First-principles data

orthorhombic aluminum tetraoxycarbide (Cmc21) (-2% [010] uniaxial strain) was studied in r2SCAN+D3(BJ)-ATM (remark: without LO-TO splitting), where its highest-frequency Γ mode without LO–TO splitting equals 933 cm-1.
IBrCl2 (P-1) (at 2 GPa) was studied in LDA (remark: without LO-TO splitting), where its highest-frequency Γ mode without LO–TO splitting equals 299 cm-1.
Within PBEsol, Ti4Cr (I4/m) (+1.5% biaxial strain in the (001) plane) (remark: without LO-TO splitting) is found to have a highest-frequency Γ mode without LO–TO splitting of 255 cm-1.
trigonal discandium carbide (P-3m1) (under biaxial strain of +1% in the (0001) plane) was studied in PET-OMat-S (machine-learned potential) (remark: without LO-TO splitting), where its highest-frequency Γ mode without LO–TO splitting equals 437 cm-1.
monoclinic Ga2Al2Te3Se3 (Cm) was studied in rVV10 (remark: without LO-TO splitting), where its highest-frequency Γ mode without LO–TO splitting equals 285 cm-1.
Within PBEsol, hexagonal CoSiN2 (P63/mmc) (remark: without LO-TO splitting) is found to have a highest-frequency Γ mode without LO–TO splitting of 863 cm-1.
orthorhombic scandium tin phosphide Sc2SnP (Cmcm) was studied in r2SCAN (remark: without LO-TO splitting), where its highest-frequency Γ mode without LO–TO splitting equals 368 cm-1.
Experiment gives unstrained GeBi2Te4 (R-3m) a highest zone-centre phonon of 159.8 cm⁻¹ (single crystal, 4 K, Raman scattering). rhombohedral GeBi2Te4 (R-3m) (uniaxial strain ∥ [0001]: -1.5%, transverse dimensions constant) was studied in rVV10 (remark: without LO-TO splitting), where its highest-frequency Γ mode without LO–TO splitting equals 141 cm-1.